Simulation summary

Hf2ZrTiO8 (space group No. 82), biaxially strained by -2.4% in the (100) plane
functional: PBEsol
calculated smallest valence-to-conduction band gap at the same k-point: 3.510 eV

ZrTiO4 (space group I-4m2), +3% biaxial strain in the (001) plane
functional: GLLB-SC
calculated smallest valence-to-conduction band gap at the same k-point: 4.359 eV
lab value: unstrained ZrTiO4 (alloy, Pbcn): band gap 3.65 eV (diffuse reflectance at room temperature)

ordered Sn0.75Si0.25O2 (space group No. 65), uniaxially strained by +3% along [001], zero transverse strain
functional: HSE06@PBE
calculated smallest valence-to-conduction band gap at the same k-point: 2.296 eV

Sr3SiSe (space group No. 156)
functional: HSEsol
calculated smallest valence-to-conduction band gap at the same k-point: 1.136 eV

KMgSb (space group No. 129), biaxially strained by -3% in the (110) plane
functional: HSE06@PBE
calculated smallest valence-to-conduction band gap at the same k-point: 1.901 eV

InGa2PAs2 (space group Imm2)
functional: LDA
calculated smallest valence-to-conduction band gap at the same k-point: 0.257 eV

Sc2GaAlN4 (space group No. 44), +1.5% [010] uniaxial strain
functional: AM05
calculated smallest valence-to-conduction band gap at the same k-point: 0.665 eV

Pb2CO3Br2 (space group P4/mbm), at 5 GPa
functional: WC
calculated smallest valence-to-conduction band gap at the same k-point: 2.630 eV

PbGe2Te3 (space group Immm)
functional: r2SCANh
calculated smallest valence-to-conduction band gap at the same k-point: 0.911 eV

cubic perovskite BaTiO3
functional: optB88-vdW
calculated smallest valence-to-conduction band gap at the same k-point: 1.864 eV
lab value: band gap 3.41 eV (thermal gap from high-temperature equilibrium conductivity (above 600 C), conductivity minimum vs PO2)

Ga2AlN3 (space group Cc), -2% biaxial strain in the (001) plane
functional: vdW-DF-cx
calculated smallest valence-to-conduction band gap at the same k-point: 2.527 eV
lab value: Ga2AlN3 (alloy, P63mc): band gap 4.09 eV (film, photoluminescence peak)

CaLa2S4 (space group No. 122)
functional: HSE06
calculated smallest valence-to-conduction band gap at the same k-point: 3.115 eV
lab value: CaLa2S4 (Th3P4 type, I-43d): band gap 2.7 eV (powder)

Sn4SSeTe2 (space group Pm)
functional: HSE06
calculated smallest valence-to-conduction band gap at the same k-point: 1.273 eV

wurtzite AlP
functional: PBEsol+SOC
calculated smallest valence-to-conduction band gap at the same k-point: 2.318 eV
lab value: AlP (F-43m): smallest direct gap 3.6 eV (298 K, at zone centre)

RuO4 (space group No. 15), biaxially strained by +0.75% in the (100) plane
functional: HSEsol
calculated smallest valence-to-conduction band gap at the same k-point: 3.580 eV

Ca3ZnO4 (space group P4/mmm), on the lattice of Ca3CdO4
functional: r2SCAN+rVV10
calculated smallest valence-to-conduction band gap at the same k-point: 2.965 eV

In2Al2S5O (space group No. 5), -1% [100] uniaxial strain
functional: PBEsol
calculated smallest valence-to-conduction band gap at the same k-point: 0.741 eV

La2SSe2 (space group P-6m2), -1% biaxial strain in the (10-10) plane
functional: GW (G0W0 from PBE)
calculated smallest valence-to-conduction band gap at the same k-point: 2.469 eV

SnGe2STe2 (space group No. 8), uniaxially strained by +2% along [010], zero transverse strain
functional: HSE06@PBE
calculated smallest valence-to-conduction band gap at the same k-point: 0.963 eV

cubic SrTiO3 (space group Pm-3m)
functional: PBE0
calculated smallest valence-to-conduction band gap at the same k-point: 4.409 eV
lab value: smallest direct gap 3.74 eV (photoelectrolysis quantum efficiency)

tetragonal YOCl, applied [001]–[100] shear of +1.12%
functional: HSE06
calculated smallest valence-to-conduction band gap at the same k-point: 6.532 eV

RuAl2 (space group No. 70)
functional: r2SCAN0
calculated smallest valence-to-conduction band gap at the same k-point: 2.550 eV

Si8CGe7 (space group C2), +1.5% biaxial strain in the (001) plane, other dimensions held
functional: GFN1-xTB (tight binding)
calculated smallest valence-to-conduction band gap at the same k-point: 0.377 eV

GeSi6 (space group No. 160), biaxially strained by -1% in the (0001) plane
functional: GFN1-xTB (tight binding)
calculated smallest valence-to-conduction band gap at the same k-point: 1.047 eV

HfSiO4 (space group No. 216)
functional: GW (G0W0 from PBE)
calculated smallest valence-to-conduction band gap at the same k-point: 6.942 eV

ferroselite (FeSe2), -1.2% [010] uniaxial strain
functional: GW (G0W0 from PBE)
remark: doubtful
calculated smallest valence-to-conduction band gap at the same k-point: 0.689 eV

Sn2SSe, sheet, on the lattice of Ge2SSe
functional: LAK
calculated smallest valence-to-conduction band gap at the same k-point: 1.609 eV

ordered ZrS0.5Se1.5, two-dimensional structure
functional: rev-vdW-DF2
calculated smallest valence-to-conduction band gap at the same k-point: 0.702 eV

3C-SiC, +2.25% (110) biaxial strain, out-of-plane dimension fixed
functional: HSE06@PBE
calculated smallest valence-to-conduction band gap at the same k-point: 5.449 eV
lab value: unstrained SiC (3C, F-43m): smallest direct gap 6.0 eV (298 K)

InGaAlP3 (space group No. 8), at a pressure of 1 GPa
functional: GW (G0W0 from PBE)
calculated smallest valence-to-conduction band gap at the same k-point: 2.327 eV

In2S3, two-dimensional structure
functional: HSE06@PBE
calculated smallest valence-to-conduction band gap at the same k-point: 1.984 eV

Ta2NbN3 (space group R32), -1.6% biaxial strain in the (10-10) plane
functional: r2SCAN
remark: doubtful: the gap is so narrow that the bands may be crossed or inverted
calculated smallest valence-to-conduction band gap at the same k-point: 0.392 eV